Computed values

crystal; space group; system; experimental value; method; remark; result
Zr3PtS4Te4; Pm; As atom occupying a S lattice site (site 1 of 4), 1 in 8; -; rVV10; -; density of electronic states g(E) within roughly 0.4 eV on either side of the Fermi level 0.307 states/eV per atom
Sn2STe; Cm; -; -; DFT (PBEsol); -; "a 7.376 Å; lattice parameter b 4.258 Å; cell length c 7.307 Å; density ρ 6.101 g/cc; mean distance to the closest neighbouring atom 2.940 Å; cell angle beta (conventional cell) 109.6 degrees"
hafnium zirconium carbide HfZrC2; R-3m; (10-10)-oriented surface, 4.8 Å film; -; PET-OMat-S (machine-learned potential); -; surface energy γ 3.61 J m⁻²
indium scandium zinc oxide InScZnO4; R3m; (11-20)-oriented surface, 5.1 Å film; -; PW91; -; CBM depth below vacuum 3.46 eV
Co; Fm-3m; (110) surface, 20.0 Å film; -; DFT (PBEsol); -; magnetic moment per atom 1.67 μB/atom
Ge3Si2C; Imm2; neutral C monovacancy, 30-atom cell; -; GFN1-xTB (tight binding); -; density of electronic states g(E) within roughly 0.4 eV on either side of the Fermi level 0.182 states/eV per atom
BaAlGe; P-6m2; -; -; DFT (PBEsol); -; density of electronic states g(E) within roughly 0.4 eV on either side of the Fermi level 0.521 states/eV per atom
wurtzite ZnSe; -; (10-10)-oriented surface, 10.5 Å film; ZnSe (F-43m): ionisation energy 6.82 eV (vacuum-cleaved surface); DFT (PBE); -; ionization energy 5.69 eV
Ga4AlAs5; R3m; Zn substituting for Ga (site 1 of 4), 1 in 12; -; DFT (PBE); -; "a 4.067 Å; cell length c 49.91 Å; average bond length at the dopant site (4 nearest neighbors) 2.470 Å; relative change in mean atomic volume -0.271 %"
CdI2-type GeI2; P-3m1; freestanding sheet, 2 layers; bulk GeI2 (P-3m1): band gap 2.59 eV (optical measurement); HSE06@PBE; -; calculated smallest direct gap 2.917 eV
LaOI; P4/nmm; neutral I vacancy, 24-atom cell; -; PBE+D3(BJ); -; "average displacement of first-nearest-neighbor atoms away from the defect site -0.008 Å; largest host-atom relaxation distance 0.027 Å"
manganese cobalt silicide MnCo2Si; -; (110) slab, about 8 Å thick, with Ni for the outermost Co; -; r2SCAN meta-GGA; -; "density of electronic states g(E) within roughly 0.2 eV on either side of the Fermi level 0.464 states/eV per atom; spin polarization near E_F -2.68 %; maximum local spin moment 3.768 Bohr magnetons"
hcp Rh; -; (0001)-oriented surface, 6.5 Å film; Rh (fcc, Fm-3m): work function 4.75 eV (polycrystal); DFT-LDA; -; E_vac − E_F 5.68 eV
MgCdGe2As4; I-4; -; -; PET-OMat-S (machine-learned potential); -; enthalpy of formation -0.17 eV per atom
BiSbSe2Te; R3m; sheet, 2 layers; -; rVV10; -; ionization energy 5.58 eV
In4P3As; Amm2; Sn substituting for As, 1 in 4; -; DFT (PBE); -; calculated HOMO-LUMO energy gap ΔE_HL 0.000 eV
InAlPSb; R3m; -; -; DFT (PBEsol); -; calculated HOMO-LUMO energy gap ΔE_HL 0.103 eV
B-phase VO2; -; (100)-oriented surface, 11.5 Å film; VO2 (C2/m): band gap 0.6 eV (give or take 0.1, in a phase that strain holds, at an unstated temperature, by infrared spectroscopy and ellipsometry, on a twinned crystal); DFT (PBE); -; calculated band gap 0.00 eV
TiSn2S4Se2; Cm; -; -; MACE-MPA-0+D3(BJ) (machine-learned potential); -; volume per atom 21.8 Å³/atom
sodium lithium hafnium oxide Na6Li2HfO6; P1; -; -; SevenNet-0 (machine-learned potential); -; "arithmetic mean of the Voigt and Reuss shear moduli 33.93 GPa; isotropic Young's modulus in the Voigt–Reuss–Hill (VRH) scheme 85.96 GPa; highest phonon frequency at q = 0 for the cell used in the calculation 598.7 cm^-1; Poisson's ratio (Hill) 0.267; isotropic aggregate V_P 5.315 km s⁻¹; transverse elastic wave velocity in the polycrystal 2.997 km s⁻¹"
PtPdSi2; P21/m; -; -; DFT (PBE); -; density of electronic states g(E) within roughly 0.2 eV on either side of the Fermi level 0.249 states/eV per atom
rocksalt TiN; -; (001)-oriented surface, 18.9 Å film; -; DFT (PBEsol); -; density of electronic states g(E) within roughly 0.2 eV on either side of the Fermi level 0.398 states/eV per atom
BiSI; Pnma; -; a = 8.516, b = 4.176, c = 10.264 Å (powder, 300 K, synchrotron XRD, on the paper's own axes); DFT (PBE); -; "a 8.848 Å; lattice parameter b 4.196 Å; cell length c 11.36 Å"
Ga2BSbAs2; P3m1; (11-20)-oriented surface, 9.7 Å film; -; HSEsol; -; CBM depth below vacuum 4.09 eV
tin germanide SnGe3; P-3m1; (10-10)-oriented surface, 3.6 Å film, hydrogen-capped; -; r2SCAN meta-GGA; -; CBM depth below vacuum 3.48 eV
ScTaRu2; Fm-3m; (110) surface, 4.4 Å film; -; DFT-LDA; doubtful: it includes the strain energy of another functional's geometry; surface energy γ 2.56 J m⁻²
lithium gallium aluminum oxide Li2GaAlO4; C2/m; (010)-oriented surface, 7.1 Å film; -; HSE06@PBE; -; calculated smallest direct gap 4.339 eV
HfSSe; P2/m; -; -; rev-vdW-DF2; -; harmonic average of the effective mass of holes over crystal directions 0.260 m_0
scandium cadmium indium oxide ScCdInO4; R3m; (11-20)-oriented surface, 8.5 Å film; -; PET-MAD-S 1.6+D3(BJ) (machine-learned potential); -; surface energy γ 1.31 J m⁻²
WMoSe2Te2; P3m1; -; -; rVV10; -; "calculated widest DOS gap near the Fermi level E_F 0.637 eV; calculated HOMO-LUMO energy gap ΔE_HL 0.637 eV"
Nb2AsP; Imm2; neutral As vacancy, under -0.75% of biaxial strain in the (001) plane ({001} on the underlying tetragonal axes), 36-atom cell, from the pure elements; -; DFT (PBEsol); -; formation enthalpy 3.92 eV
L10 FePt; P4/mmm; (110) surface, 9.5 Å film; -; DFT (PBE); -; "density of electronic states g(E) within roughly 0.2 eV on either side of the Fermi level 0.876 states/eV per atom; spin polarization near E_F -50.56 %; maximum local spin moment 3.073 Bohr magnetons"